Within PBEsol, Sr4TeSe3 (space group R-3m, no. 166) (using the Ba4TeSe3 cell parameters) is found to have a calculated lowest direct band-gap energy E_dir of 1.882 eV.
NaBrCl2 (space group R-3m, no. 166) was studied in PBEsol, where its calculated lowest direct band-gap energy E_dir equals 2.432 eV.
CaClI (space group C2/m) (+3% uniaxial strain along [001]) was studied in MGGAC, where its calculated lowest direct band-gap energy E_dir equals 5.214 eV.
WSTe (space group P-3m1, no. 164) (biaxially strained by +2.4% in the (0001) plane) was studied in HSE06+D3(BJ), where its calculated lowest direct band-gap energy E_dir equals 1.643 eV.
Ga2Al3As5 (space group Cm) (-0.8% uniaxial strain along [100]) was studied in HSE06, where its calculated lowest direct band-gap energy E_dir equals 2.152 eV, its strain energy equals 0.614 meV atom⁻¹ and its uniaxial stress (tension positive) equals -1.073 GPa.
InGa6P7 (space group R3m, no. 160) (at 6 GPa) was studied in HSE06, where its calculated lowest direct band-gap energy E_dir equals 2.155 eV.
Within HSE06, cristobalite-type germanium oxide (space group P4_12_12, no. 92) (-1.5% biaxial strain parallel to (100), zero out-of-plane strain) is found to have a calculated lowest direct band-gap energy E_dir of 5.462 eV. In experiments on unstrained GeO2 (rutile, P42/mnm), the band gap is 4.68 eV (10 K, optical absorption).
Within HSE06+D3, S (space group Cmcm) (at 2 GPa) is found to have a calculated lowest direct band-gap energy E_dir of 1.734 eV.
Within HSE06, SnHf2SiO8 (space group Cmmm) (on the lattice of SnGe2SiO8) is found to have a calculated lowest direct band-gap energy E_dir of 4.181 eV.
Within r2SCAN, KCdP (space group P6_3/mmc, no. 194) is found to have a calculated lowest direct band-gap energy E_dir of 0.734 eV.
SrLaNaSSe2 (space group Cmcm) was studied in r2SCAN, where its calculated lowest direct band-gap energy E_dir equals 2.527 eV.
NaGaAsH (space group P3m1, no. 156) was studied in HSE06, where its calculated lowest direct band-gap energy E_dir equals 2.205 eV.
NbS2IBr (space group P-1, no. 2) (using the NbSe2IBr cell parameters) was studied in v2-sregTM, where its calculated lowest direct band-gap energy E_dir equals 1.486 eV.
InAl3As4 (space group I-42m, no. 121) (using the InAl3P4 cell parameters) was studied in M08-HX, where its calculated lowest direct band-gap energy E_dir equals 3.931 eV.
Within LMBJ, GaAl3P3Sb (space group Cm, no. 8) (at 1 GPa) is found to have a calculated lowest direct band-gap energy E_dir of 0.986 eV.
Within r²SCAN+D3(BJ)-ATM, Hf2ZrSnSe8 (space group P3m1) (+3.6% shear strain between [11-20] and [0001]) is found to have a calculated lowest direct band-gap energy E_dir of 1.324 eV.
Within GLLB-SC, zinc-blende BP (space group F-43m) (-3% biaxial strain in the (110) plane) is found to have a calculated lowest direct band-gap energy E_dir of 3.576 eV. Experiment gives BP (F-43m) a smallest direct gap of 4.25 eV (film, photo- and electroreflectance).
Within HSE06, Al6PSb5 (space group Pmm2, no. 25) is found to have a calculated lowest direct band-gap energy E_dir of 1.300 eV.
LiRhS2 (space group P-3m1) was studied in HSE06, where its calculated lowest direct band-gap energy E_dir equals 2.241 eV.
BeCd2Te3 (space group P3m1) (+2.4% biaxial strain in the (0001) plane, other dimensions held) was studied in DD-r²SCANH+SOC, where its calculated lowest direct band-gap energy E_dir equals 1.864 eV.
LiInSSe (space group I2_12_12_1, no. 24) was studied in HSE06, where its calculated lowest direct band-gap energy E_dir equals 2.928 eV and its hole effective mass m_h* harmonically averaged over directions equals 0.526 m_0.
Within HSE06, KLi2AsBr6 (space group R-3, no. 148) is found to have a calculated lowest direct band-gap energy E_dir of 4.049 eV.
YSH (space group P6_3/mmc, no. 194) was studied in PBEsol, where its calculated lowest direct band-gap energy E_dir equals 1.809 eV.
InGa2PSb2 (space group I-4m2, no. 119) (using the InGa2PAs2 cell parameters) was studied in HSE06, where its calculated lowest direct band-gap energy E_dir equals 0.804 eV.